DFT results

PBE run on Fe₄CSi₃ in R3 finished: calculated E_gap = 0.0 eV
PBE run on ordered PbS₀.₆Se₀.₄ in Imm2 finished: volume = 28 A^3/atom
SCAN run on Ta₂ZnSn in Pmmm (remark: doubtful) finished: avg. Fermi velocity vF = 4.723 10⁵ m/s
GW (G₀W₀@PBE) run on ordered GeS₀.₅Se₀.₅ in P2₁/m finished: calculated Eg^dir = 1.416 eV [experiment: GeS0.5Se0.5 (alloy, Pnma): smallest direct gap = 1.38 eV (polarised absorption and photoreflectance)]
PET-OMat-S (machine-learned potential) run on TaNb₂TiCo₈ in P3m1, [0001] axis strained uniaxially by +0.5% finished: strain-induced change in total energy = 0.287 meV/atom, tension-positive uniaxial stress = 1.413 GPa
rev-vdW-DF2 run on ordered Hf₀.₅Ti₀.₅S₂ in P2/m, +0.75% shear deformation between [010] and [001] finished: strain-induced change in total energy = 0.222 meV/atom, tangential stress = 0.472 GPa
PBEsol run on GaCdInO₄ in R3m finished: E_form = -1.6 eV atom⁻¹
r2SCAN run on Ti2CN in Pmmn, +1.6% uniaxial strain along [010] finished: volume = 10 A^3/atom
PBEsol run on GaAl₂As₃ in Imm2, (001) in-plane biaxial strain of +2% finished: hole conductivity effective mass (directional harmonic mean) = 0.164 m_e, strain-induced change in total energy = 5.913 meV/atom, avg. in-plane stress (+ = tension) = 2.041 GPa
PET-OMat-S (machine-learned potential) run on Fe₆AgSn₄ in R3̄m finished: isotropic shear modulus μ (Hill approximation) = 18.61 GPa, polycrystalline Young's modulus (Hill) = 52.05 GPa, C11 = 117.0 GPa, C12 = 62.48 GPa, C13 = 62.81 GPa, C33 = 169.3 GPa
PBE run on HfMn2 in P63/mmc (remark: doubtful: it includes the strain energy of another functional's geometry) finished: E_form = -0.2 eV atom⁻¹ [experiment: formation enthalpy = -60.9 kJ/mol, or -0.2104 eV/atom (powder, high-temperature direct synthesis calorimetry)]
rVV10 run on YCl in P3̄m1 (remark: without LO-TO splitting) finished: maximum zone-center phonon frequency (no LO-TO splitting) = 276 cm-1
PBE run on HfS2 in P42/nmc (remark: doubtful) finished: mean electronic dielectric constant ε∞ = 11.82 [experiment: HfS2 (CdI2 type, P-3m1): electronic permittivity = 5.3 (in the basal plane, 298 K, infrared reflectance)]
PBE+D3 run on Zn in R3̄m finished: electronic DOS in a window of about ±0.2 eV centered on the Fermi energy = 0.257 states/eV per atom, avg. Fermi velocity vF = 14.53 10⁵ m/s
optB88-vdW run on HfTi3AlN3 in P-6m2 finished: E_form = -1.8 eV atom⁻¹
PBE run on CoZnTe₂ in R3̄m finished: Debye characteristic temperature from elastic data = 201.8 K
PET-OMat-S (machine-learned potential) run on InBCO, 2D slab (remark: without LO-TO splitting) finished: maximum zone-center phonon frequency (no LO-TO splitting) = 771 cm-1
PBEsol run on GaAlO₃ in R3̄, at 3 gigapascals finished: volume change = -1.257 %
PET-OMat-S (machine-learned potential) run on TiNbAl₆ in C2/m finished: E_form = -0.4 eV atom⁻¹
PBEsol run on CuGaO₂ in Pna2₁ finished: Debye characteristic temperature from elastic data = 350.8 K
PBE run on A15 Nb3Al in Pm-3n finished: electronic DOS in a window of about ±0.2 eV centered on the Fermi energy = 1.590 states/eV per atom
GLLB-SC run on cassiterite (SnO₂) finished: calculated E_gap = 3.0 eV [experiment: band gap = 3.7 eV (n-type)]
PET-OMat-S (machine-learned potential) run on CoAl₂ in P3̄m1 finished: B0 = 116 GPa
PBEsol run on LaSb2 in Cmce finished: longest Sb–X distance (X = first-shell neighbor) = 3.462 Å
PBE run on HfNbAlC in P3̄m1, [0001] axis strained uniaxially by +1.5% finished: electronic DOS in a window of about ±0.2 eV centered on the Fermi energy = 0.337 states/eV per atom, strain-induced change in total energy = 2.474 meV/atom, tension-positive uniaxial stress = 3.302 GPa
SevenNet-l3i5+D3(BJ) (machine-learned potential) run on TaNbO5 in C2/m, -3.6% uniaxial strain along [010] finished: volume = 14 A^3/atom
rSCAN run on Ba2La2MnO6 in I4/mmm finished: largest atomic spin magnetic moment = 3.935 Bohr magnetons
PBEsol run on Na₃AsS₃ in R3c finished: C13 = 15.93 GPa, C33 = 25.15 GPa, C44 = 15.04 GPa, polycrystalline Poisson's ratio ν (Hill average) = 0.266, isotropic aggregate VP = 4.010 km s⁻¹, aggregate shear-wave velocity VS = 2.264 km s⁻¹
LDA run on Al2O2Se in I4/mmm finished: electronic DOS in a window of about ±0.2 eV centered on the Fermi energy = 0.135 states/eV per atom
LDA run on A15 Nb₃Ge in Pm3̄n, (110) in-plane biaxial strain of -2% finished: electronic DOS in a window of about ±0.2 eV centered on the Fermi energy = 1.254 states/eV per atom, strain-induced change in total energy = 13.35 meV/atom, avg. in-plane stress (+ = tension) = -6.804 GPa
EAM (force field) run on face-centered cubic Ta finished: ΔE relative to P42/mnm = 61.21 meV/atom
PBEsol run on rock-salt CaSe in Fm-3m, -0.75% uniaxial strain along [110] finished: volume = 25 A^3/atom